Simulation summary

InLiCs2I6 in No. 123, at p = 0.5 GPa by PBEsol → lattice constant a 5.846 Å, lattice constant c 11.63 Å, density 4.801 g/cm³, mean distance to the nearest neighbour 3.079 Å, shortest distance from Li to its first shell of neighbours 2.923 Å, longest distance from Li to its first shell of neighbours 3.013 Å
AsCl3 in P212121, -2% uniaxial strain along [001] by r²SCAN+D3(BJ) → lattice constant a 4.184 Å, lattice constant b 9.432 Å, lattice constant c 11.10 Å, density 2.750 g/cm³, mean distance to the nearest neighbour 2.190 Å, shortest distance from Cl to its first shell of neighbours 2.186 Å; vs expt.: AsCl3 (P212121): a = 4.296 Å (221 K, X-ray diffraction, on the paper's own axes)
Zn2SSe in P3m1, -0.75% uniaxial strain along [11-20] by PBE → lattice constant a 3.949 Å, lattice constant c 6.493 Å, density 4.602 g/cm³, mean distance to the nearest neighbour 2.389 Å, shortest distance from Zn to its first shell of neighbours 2.359 Å, longest distance from Zn to its first shell of neighbours 2.488 Å
Co2RhRu in No. 156, (0001) plane strained biaxially by +1.5% by PBEsol → lattice constant a 2.657 Å, lattice constant c 8.086 Å, density 10.81 g/cm³, mean distance to the nearest neighbour 2.482 Å, shortest distance from Co to its first shell of neighbours 2.422 Å, longest distance from Co to its first shell of neighbours 2.657 Å
WMo3N2 in C2/m by r2SCAN → lattice constant a 9.196 Å, lattice constant b 4.239 Å, lattice constant c 8.403 Å, density 11.39 g/cm³, mean distance to the nearest neighbour 2.116 Å, β of the conventional cell 117.2 °
AlInScN3 in No. 44, -0.5% [001] uniaxial strain by PBEsol → lattice constant a 3.102 Å, lattice constant b 4.479 Å, lattice constant c 9.256 Å, density 5.908 g/cm³, mean distance to the nearest neighbour 2.122 Å, shortest distance from Sc to its first shell of neighbours 2.138 Å
GaIn5N6 in No. 25, (001) plane strained biaxially by +4.5% by PBE → lattice constant a 3.661 Å, lattice constant b 11.03 Å, lattice constant c 4.665 Å, density 6.414 g/cm³, mean distance to the nearest neighbour 2.135 Å, shortest distance from N to its first shell of neighbours 1.996 Å
V2Se5 in No. 139, at p = 6 GPa by r2SCAN → lattice constant a 6.545 Å, lattice constant c 9.113 Å, density 4.226 g/cm³, mean distance to the nearest neighbour 2.247 Å, shortest distance from V to its first shell of neighbours 2.154 Å, longest distance from V to its first shell of neighbours 2.317 Å
wurtzite GaP in P63mc, -1.5% biaxial strain in the (0001) plane by PBE → lattice constant a 3.822 Å, lattice constant c 6.427 Å, density 4.113 g/cm³, mean distance to the nearest neighbour 2.357 Å, shortest distance from Ga to its first shell of neighbours 2.357 Å, longest distance from Ga to its first shell of neighbours 2.386 Å; vs expt.: GaP (P63mc): a = 3.842, c = 6.335 Å (nanostructure, synchrotron X-ray diffraction); unstrained GaP (cubic, F-43m): density 4.138 g/cm³ (300 K)
ordered Ge0.5Si2.5N4 in No. 82, (001) plane strained biaxially by +1.6% by PBE → lattice constant a 6.641 Å, lattice constant c 6.476 Å, density 3.781 g/cm³, mean distance to the nearest neighbour 1.768 Å, shortest distance from N to its first shell of neighbours 1.751 Å, longest distance from N to its first shell of neighbours 1.856 Å
VSn3S6Se2 in P2/m by PBE+D3(BJ) → lattice constant a 6.393 Å, lattice constant b 3.581 Å, lattice constant c 11.53 Å, density 4.766 g/cm³, mean distance to the nearest neighbour 2.522 Å, β of the conventional cell 90.76 °
RbMnBr3 in P63/mmc, no spin by PBE → lattice constant a 7.469 Å, lattice constant c 5.938 Å, density 4.400 g/cm³, mean distance to the nearest neighbour 2.745 Å; vs expt.: RbMnBr3 (CsNiCl3 type, P63/mmc): a = 7.462, c = 6.543 Å (X-ray diffraction), density 4 g/cm³ (X-ray diffraction)
NbMoS2Se2 in P-6m2 by PBE+D3(BJ) → lattice constant a 3.290 Å, lattice constant c 12.22 Å, density 5.958 g/cm³, mean distance to the nearest neighbour 2.496 Å, shortest distance from S to its first shell of neighbours 2.463 Å, longest distance from S to its first shell of neighbours 2.463 Å
SiZrO4 in No. 119, (001) plane strained biaxially by -3.6% by PBE → lattice constant a 3.618 Å, lattice constant c 10.31 Å, density 4.509 g/cm³, mean distance to the nearest neighbour 1.832 Å, shortest distance from O to its first shell of neighbours 1.779 Å, longest distance from O to its first shell of neighbours 1.838 Å; vs expt.: unstrained SiZrO4 (phase not stated): density 4.51 g/cm³ (293 K, approximate)
ZrPtS2Se2, sheet, +1.5% uniaxial strain in its plane, at right angles to a shortest lattice vector by PBE → lattice constant a 3.683 Å, lattice constant b 6.141 Å, mean distance to the nearest neighbour 2.492 Å, height between the outermost atoms 3.292 Å, shortest distance from Zr to its first shell of neighbours 2.508 Å, longest distance from Zr to its first shell of neighbours 2.773 Å
GaIn2ScO6 in No. 146, (0001) plane strained biaxially by +1.5% by PBE → lattice constant a 5.472 Å, lattice constant c 14.19 Å, density 5.963 g/cm³, mean distance to the nearest neighbour 2.065 Å, shortest distance from O to its first shell of neighbours 2.002 Å, longest distance from O to its first shell of neighbours 2.305 Å
SbVSe4 in No. 187 by PBE+D3(BJ) → lattice constant a 3.465 Å, lattice constant c 12.85 Å, density 6.072 g/cm³, mean distance to the nearest neighbour 2.654 Å, shortest distance from Sb to its first shell of neighbours 2.776 Å, longest distance from Sb to its first shell of neighbours 2.776 Å
PdFe3Li3O8 in No. 166, (0001) plane strained biaxially by -1.6% by r2SCAN → lattice constant a 5.833 Å, lattice constant c 14.64 Å, density 4.883 g/cm³, mean distance to the nearest neighbour 2.033 Å, shortest distance from Li to its first shell of neighbours 2.133 Å, longest distance from Li to its first shell of neighbours 2.134 Å
HMnO2 in No. 14, +3% [100] uniaxial strain by LDA → lattice constant a 5.189 Å, lattice constant b 4.685 Å, lattice constant c 5.030 Å, density 5.265 g/cm³, mean distance to the nearest neighbour 1.371 Å, shortest distance from O to its first shell of neighbours 1.160 Å; vs expt.: unstrained HMnO2 (monoclinic, P21/c): density 4.3 g/cm³ (298 K)
MoZr2HfC2N2 in No. 8, (001) plane strained biaxially by +1.5% by r2SCAN → lattice constant a 12.65 Å, lattice constant b 3.238 Å, lattice constant c 5.528 Å, density 8.389 g/cm³, mean distance to the nearest neighbour 2.241 Å, shortest distance from C to its first shell of neighbours 2.204 Å
Cs4BiNbCl12 in R-3m by PBE → lattice constant a 7.747 Å, lattice constant c 38.27 Å, density 3.153 g/cm³, mean distance to the nearest neighbour 2.771 Å
ordered Ba0.5Sr0.5HfO3 in No. 65, +0.75% [100] uniaxial strain by PBEsol → lattice constant a 8.271 Å, lattice constant b 8.247 Å, lattice constant c 4.141 Å, density 7.970 g/cm³, mean distance to the nearest neighbour 2.212 Å, shortest distance from Ba to its first shell of neighbours 2.781 Å
SnPb in No. 166 by PBE → lattice constant a 3.473 Å, lattice constant c 17.29 Å, density 8.986 g/cm³, mean distance to the nearest neighbour 3.473 Å, shortest distance from Sn to its first shell of neighbours 3.473 Å, longest distance from Sn to its first shell of neighbours 3.511 Å
InGa2As2Sb in P3m1 by PBEsol → lattice constant a 4.218 Å, lattice constant c 10.34 Å, density 5.478 g/cm³, mean distance to the nearest neighbour 2.537 Å, shortest distance from As to its first shell of neighbours 2.457 Å, longest distance from As to its first shell of neighbours 2.636 Å
hexagonal perovskite rubidium nickel trichloride, (0001) plane strained biaxially by -0.75% by PBE → lattice constant a 7.058 Å, lattice constant c 5.989 Å, density 3.220 g/cm³, mean distance to the nearest neighbour 2.636 Å, shortest distance from Ni to its first shell of neighbours 2.412 Å, longest distance from Ni to its first shell of neighbours 2.412 Å; vs expt.: unstrained RbNiCl3 (P63/mmc): a = 6.95, c = 5.9 Å (298 K)
In2Sc2YN5 in No. 160 by LDA → lattice constant a 3.257 Å, lattice constant c 39.39 Å, density 6.587 g/cm³, mean distance to the nearest neighbour 2.276 Å, shortest distance from In to its first shell of neighbours 2.295 Å, longest distance from In to its first shell of neighbours 2.317 Å
AlGa5N6 in No. 146 by PBEsol → lattice constant a 5.488 Å, lattice constant c 15.47 Å, density 5.674 g/cm³, mean distance to the nearest neighbour 1.923 Å
La2YLuO6 in Pm, +0.8% biaxial strain in the (100) plane by PBE → lattice constant a 5.909 Å, lattice constant b 3.814 Å, lattice constant c 6.705 Å, density 7.008 g/cm³, mean distance to the nearest neighbour 2.282 Å, shortest distance from Lu to its first shell of neighbours 2.208 Å
ordered Sc0.5In0.5N in No. 166 by PBE → lattice constant a 3.272 Å, lattice constant c 31.79 Å, density 6.348 g/cm³, mean distance to the nearest neighbour 2.293 Å, shortest distance from In to its first shell of neighbours 2.337 Å, longest distance from In to its first shell of neighbours 2.341 Å
Ti2CaO5 in No. 59, at p = 15 GPa by PBE → lattice constant a 3.733 Å, lattice constant b 11.47 Å, lattice constant c 4.043 Å, density 4.140 g/cm³, mean distance to the nearest neighbour 1.890 Å, shortest distance from Ti to its first shell of neighbours 1.734 Å
KCu4As2 in R-3m, -1.5% biaxial strain in the (0001) plane by PBE → lattice constant a 4.078 Å, lattice constant c 26.44 Å, density 5.796 g/cm³, mean distance to the nearest neighbour 2.583 Å, shortest distance from Cu to its first shell of neighbours 2.416 Å, longest distance from Cu to its first shell of neighbours 3.074 Å; vs expt.: unstrained KCu4As2 (CaCu4P2 type, R-3m): a = 4.12, c = 25.956 Å
WNbAsP3 in No. 8 by PBEsol → lattice constant a 8.791 Å, lattice constant b 3.221 Å, lattice constant c 7.546 Å, density 7.929 g/cm³, mean distance to the nearest neighbour 2.439 Å, β of the conventional cell 119.4 °